Compound  Symmetry  Case  Method  Remark  Result  measured
ordered SnS0.25Se0.5Te0.25  R3m, #160  -  optB88-vdW  doubtful: it includes the strain energy of another functional's geometry  formation energy from the elements -0.44 eV/atom  -
SrCaCdGa  F-43m  -  HSE  -  lowest Γ-point phonon frequency excluding acoustic modes (imaginary reported as negative) 61.50 cm-1  -
Pt2CuAl4  P4/mmm, #123  -  HSE12  -  electronic DOS in a window of about ±0.2 eV centered on the Fermi energy 0.263 states/eV per atom  -
ordered AlP0.5As0.25Sb0.25  I-4, #82  -  GFN1-xTB (tight binding)  -  ΘD (elastic) 357.7 K  -
CuSiSO2  Pmc21, #26  under 1 GPa  r²SCAN+D3(BJ)  doubtful: the k-mesh, or the interpolation on it, may be too coarse  total magnetic moment per atom 0.08 Bohr magnetons per atom  -
Cu3RhAl4  Im-3m, #229  -  r²SCAN-L  -  electronic DOS in a window of about ±0.4 eV centered on the Fermi energy 0.230 states/eV per atom  -
CuBS2  I-42d, #122  ε_[110] = +1%, uniaxial  GGA-PBEsol  -  total energy per atom referenced to zero strain 0.807 meV/atom; uniaxial stress σ (positive in tension) 1.865 GPa  -
WNi2  Immm, #71  -  SevenNet-0 (machine-learned potential)  -  modulus of rigidity (Hill average) 67.62 GPa; Young's modulus (Voigt–Reuss–Hill average) 187.7 GPa; VRH Poisson's ratio 0.388; longitudinal sound velocity vl (polycrystalline) 5.264 km s⁻¹; isotropic aggregate VS 2.250 km s⁻¹; ΘD (elastic) 326.4 K  -
GaAl5P5As  Cm, #8  under biaxial strain of +2% in the (001) plane  PET-OMAD-S (machine-learned potential)  -  total energy per atom referenced to zero strain 8.294 meV/atom; average in-plane normal stress (+ tensile, − compressive) 3.139 GPa  -
PbCdSn2Sb4  I-4, #82  under biaxial strain of +1.6% in the (001) plane  GGA-PBEsol  -  lowest Γ-point phonon frequency excluding acoustic modes (imaginary reported as negative) 18.62 cm-1  -
AlBN2  Pmn21, #31  under 12 GPa  r²SCAN  -  atomic volume 7.7 Å3/atom  -
Sr2Pd3In  R-3m, #166  -  r²SCAN  -  formation energy from the elements -0.68 eV/atom  -
Cu2SiO3  Cmc21, #36  under biaxial strain of -1.6% in the (100) plane  HSE06+D3(BJ)  -  calculated Eg (direct) 2.911 eV; total energy per atom referenced to zero strain 2.652 meV/atom; average in-plane normal stress (+ tensile, − compressive) -1.855 GPa  -
Ti4MoCo5  P4/mmm  -  MS-B86bl  -  total magnetic moment per atom 0.48 Bohr magnetons per atom  -
ScInGaAl  Pmmm, #47  -  HSE  -  lowest Γ-point phonon frequency excluding acoustic modes (imaginary reported as negative) 107.8 cm-1  -
BaCaC2O6  P21/m  -  HSE06+BSE  -  binding energy of the lowest zero-momentum exciton 2.518 eV; refractive index at 589 nm including excitonic effects 1.744  refractive index 1.684 (at 589 nm, middle principal value, mineralogical optical data)